Computed values

Compound, Space group, Case, Method, Remark, Result, observed
α-Sr3P2O8, -, "ε_[11-20] = +1%, uniaxial", WC, -, mean atomic volume 13 Å^3/atom, unstrained Sr3P2O8 (R-3m): volume = 12.69 Å³/atom (diffraction)
monoclinic yttrium scandium indium nitride (YSc2InN4), "P2/m, monoclinic", under +4.5% shear between [100] and [010], DFT (PBEsol), -, ΔE vs. the undeformed cell 10.13 meV per atom; τ_shear 5.857 GPa, -
rhombohedral lead tin sulfide (PbSnS2), "R-3m, rhombohedral", -, DFT (PBE), -, G_VRH 30.82 GPa; VRH-averaged elastic modulus E 76.92 GPa; second-order elastic constant C11 90.10 GPa; second-order elastic constant C12 25.38 GPa; second-order elastic constant C13 37.04 GPa; second-order elastic constant C33 78.63 GPa, -
trigonal copper mercury oxide (CuHgO2), "P3m1, trigonal", -, DFT (PBE), -, DOS within ~0.2 eV of E_F 0.759 states/eV per atom; Fermi-surface average of v_F 1.984 10⁵ m/s, -
trigonal copper iron selenide (CuFe5Se6), "P-3m1, trigonal", "ε_[11-20] = -2%, uniaxial", SevenNet-l3i5 (machine-learned potential), -, ΔE vs. the undeformed cell 1.125 meV per atom; uniaxial stress (tension positive) -1.106 GPa, -
hexagonal BSbO4, "P6_422, hexagonal", -, revTPSS, -, enthalpy of formation -1.5 eV atom⁻¹, -
rhombohedral lithium zirconium tungsten oxide (Li2ZrWO6), "R3, rhombohedral", -, PET-MAD-S 1.6 (machine-learned potential), -, G_VRH 77.23 GPa; VRH-averaged elastic modulus E 190.2 GPa; second-order elastic constant C11 209.3 GPa; second-order elastic constant C12 53.02 GPa; second-order elastic constant C13 76.07 GPa; second-order elastic constant C33 238.0 GPa, -
Li2S, Fm-3m, on the lattice of Li2Se, PBE+D3, -, hole effective mass (harmonic mean over directions) 0.765 m_e, -
Pb2GaSbO6, P4/mmm, +1% biaxial strain in the (100) plane, DFT (PBEsol), -, calculated energy band gap 0.6 eV, -
arsenopyrite iron arsenic sulfide, -, "-4.5% (100) biaxial strain, out-of-plane dimension fixed", HSEsol, doubtful, calculated energy band gap 1.4 eV, unstrained FeAsS (P21/c): band gap = 0.78 eV
monoclinic ordered CoGe0.25Si0.75, "P2_1, monoclinic", 5 GPa, DFT (PBE), -, longest Co–neighbour distance in the first coordination sphere 2.796 Å; ΔV/V_0 -2.297 %, -
MnFe2Nb2O8, C2/c, -, PBE+U, -, enthalpy of formation -2.5 eV atom⁻¹, -